First-principles data

LiScPdAl (#216) | r2SCAN meta-GGA | volume 16 Å³/atom
C₁₀H₈N₄I₄ (#2) | r2SCAN+rVV10 | volume 15 Å³/atom; vs lab value: volume = 15.73 Å³/atom (100 K, diffraction)
Pt₃CuZn (#15) | r2SCAN meta-GGA | volume 14 Å³/atom
Y2Ni2Pt (Immm) | r2SCAN meta-GGA | volume 18 Å³/atom
K₃Au₃As₂ (#166) | r2SCAN+rVV10 | volume 27 Å³/atom
Li₂YScS₄ (#10) | r2SCAN meta-GGA | volume 19 Å³/atom
ZnV₂Te₄ (#141) | r2SCAN+rVV10 | volume 26 Å³/atom
Sc₆Sn₂As (#189) | r2SCAN meta-GGA | volume 22 Å³/atom
NaLi₂NpBr₆ (#146) | r2SCAN+U | volume 29 Å³/atom
K₂CaMnBr₆ (#148) | r2SCAN+U+rVV10 | volume 31 Å³/atom
Ti6CuGa2 (P-62m) | r2SCAN meta-GGA | volume 16 Å³/atom
Fr2KRuF6 (Fm-3m) | r2SCAN meta-GGA | volume 19 Å³/atom
Ba₂PdPtBi₄ (#38) | r2SCAN+rVV10 | volume 31 Å³/atom
KSr₄Sb₃O₁₂ (#229) | r2SCAN meta-GGA | volume 14 Å³/atom
La₆Sn₂GeTe₃ (#12) | r2SCAN+rVV10 | volume 34 Å³/atom
beta-U₃O₈ | r2SCAN+U | volume 15 Å³/atom; vs lab value: volume = 15.27 Å³/atom (diffraction)